crystal	space group	system	theory	remark	result	expt.
Cs2AgBr3	Pnma	-	r2SCAN+rVV10	-	mass density 4.46 g cm⁻³; decomposition energy (negative if stable) 3 meV per atom; E_coh per atom 3.05 eV/atom	-
tetragonal HgZn2BeTe4	P-42m	-	r²SCAN	-	static permittivity εs in the screened Coulomb potential of a point charge 12.2	-
monoclinic Li2CaMgAl2N4	Pc	-	r²SCAN	-	high-frequency dielectric constant ε∞ (r2SCAN) 4.57	-
melilite-type Pb2ZnSi2O7	-	-	r²SCAN	-	high-frequency dielectric constant ε∞ (r2SCAN) 3.74	-
orthorhombic CsSr5N10	Cmmm	-	r2SCAN+rVV10	-	mass density 4.08 g cm⁻³; decomposition energy (negative if stable) 40 meV per atom; E_coh per atom 4.30 eV/atom; electronic DOS g(EF) 0.15 per eV per atom	-
triclinic SrLa12Sn2MoO24	P-1	-	r²SCAN	-	formation enthalpy -3.2 eV/atom	-
monoclinic Lu2NiSi6	C2/m	-	r²SCAN	-	mass density 6.43 g cm⁻³; decomposition energy (negative if stable) -3 meV per atom; E_coh per atom 5.15 eV/atom; electronic DOS g(EF) 0.20 per eV per atom	-
Mg16Cd7Sb2Te23	P1	(-111) surface	r²SCAN	-	specific surface energy 0.4 J/m2	-
hexagonal Mo2N3	P63/mcm	-	r²SCAN	-	theoretical Eg 0.2 eV	-
full-Heusler Fe2TaAl	Fm-3m	(210) surface, no spin	r²SCAN	-	specific surface energy 3.6 J/m2	-
rhombohedral YAl(BO3)2	R-3	-	r²SCAN	-	compression modulus 182 GPa	-
tetragonal ordered In0.25Al0.75N	I-42m	H at an interstitial site	r²SCAN	may include the filling of a band	binding energy of an extra hydrogen atom to the host lattice -2.67 eV	-
tetragonal SrCu2O2	I41/amd	-	HSE	-	theoretical Eg 3.1 eV	band gap 3.34 eV (polycrystal, spectroscopic ellipsometry)
monoclinic ScAlSe3	C2/m	-	r²SCAN	-	mean atomic volume 24 Å^3/atom	-
orthorhombic CuZrTiO5	P212121	-	r2SCAN+U+rVV10	-	shear elastic modulus 70 GPa; Young's modulus of elasticity 184 GPa	-
hexagonal Ti3Mo2Au3C4	P63/mmc	-	r²SCAN	-	mass density 10.69 g cm⁻³; decomposition energy (negative if stable) 43 meV per atom; E_coh per atom 6.00 eV/atom; electronic DOS g(EF) 0.47 per eV per atom	-
tetragonal Li2BeGeS4	I-4	-	r²SCAN	-	electron effective mass for density of states calculations 0.96 m0; hole density-of-states effective mass 0.82 m0; closest approach in energy of the next band to the lowest conduction band in the vicinity of the CBM 0.96 eV; effective electron mass mn* in the direction of lowest mass 0.66 m0; effective electron mass mn* in the direction of largest mass 1.22 m0; abs(Ec↑ − Ec↓) 0.00 eV	-
trigonal Cs3Bi7O9Te3	P-3	-	r²SCAN	-	mean atomic volume 30 Å^3/atom	-
orthorhombic Cs2Pd3Se4	Fmmm	-	r²SCAN	-	wavenumber of the most intense Raman band in the region above 50 cm⁻¹ 214 cm^-1; dS/dΩ of the strongest Raman line with ω > 50 cm⁻¹ 1174.0 10⁻⁹ per cm and steradian; total Raman dS/dΩ (non-LO modes with ω > 50 cm⁻¹) 3370.3 10⁻⁹ per cm and steradian; area of the most intense Raman band as a percentage of the total spectral area 35 %; maximum zone-center phonon frequency without the nonanalytic correction 244 cm^-1	-
LuGaZrSn4O13	C2/m	(20-1) surface	r²SCAN	may be polar	specific surface energy 1.3 J/m2	-
monoclinic BaSc6Te8	P2/m	-	r²SCAN	-	formation enthalpy -1.4 eV/atom	-
orthorhombic ScZr7Ni4Pd4Sn8	Imm2	-	r²SCAN	-	magnetic moment 0.0 μB/atom	-
CuNbMo2Se6	Cmc21	-	HSE	-	theoretical min. direct gap 0.99 eV	-
orthorhombic BaCu2Te2	Pnma	-	HSE06+D3	-	magnetic moment 0.0 μB/atom	-